First-principles data

DFT-r2SCAN run on Ga4NAs3 [Pmm2] finished: V/N = 19 Å3/atom
DFT (LDA) run on Zr-Co-Ni-Pd compound Zr8Co2NiPd [P422] finished: V/N = 18 Å3/atom
DFT-r2SCAN run on KNaLiP (potassium sodium lithium phosphide) [R3m] finished: V/N = 26 Å3/atom
DFT-r2SCAN run on AgAsIn2Te2 [I-4m2] finished: V/N = 32 Å3/atom
DFT-r2SCAN run on ordered Cd0.75Hg0.25SbAs [R3m], +3% biaxial strain in the (0001) plane finished: V/N = 27 Å3/atom
PET-OMat-S (machine-learned potential) run on Hf2ZrRh [P4/mmm] finished: V/N = 20 Å3/atom
r2SCAN+rVV10 run on Sr3Ga2O6 (strontium gallium oxide) [I4/mmm] finished: V/N = 13 Å3/atom
OFR2 run on Sc-Cu-Al compound ScCu4Al [F-43m] finished: V/N = 13 Å3/atom
PET-MAD-S 1.6 (machine-learned potential) run on LaAl2Si2 (lanthanum aluminum silicide) [P-3m1] finished: V/N = 22 Å3/atom
PET-OMAD-S (machine-learned potential) run on Ti-Ga compound Ti3Ga [Pm-3m] finished: V/N = 16 Å3/atom [observed: Ti3Ga (P63/mmc): volume = 16.54 Å³/atom (diffraction)]
DFT-r2SCAN run on SrLa2InN (strontium lanthanum indium nitride) [P4/mmm] finished: V/N = 28 Å3/atom
r2SCAN+D3(BJ) run on ordered MgBr0.5I1.5 [Pm], -3% uniaxial strain along [010] finished: V/N = 32 Å3/atom
DFT-PBEsol run on Pd2CoAu [P4/mmm] finished: V/N = 14 Å3/atom
optB86b-vdW run on NaLuO2 (sodium lutetium oxide) [P6_3/mmc] finished: V/N = 13 Å3/atom
DFT-HSE06 run on Ag-Ni compound Ag4Ni [Fmmm] finished: V/N = 16 Å3/atom
DFT-r2SCAN run on Hf-Ta-Mo compound Hf2TaMo3 [Cmm2] finished: V/N = 18 Å3/atom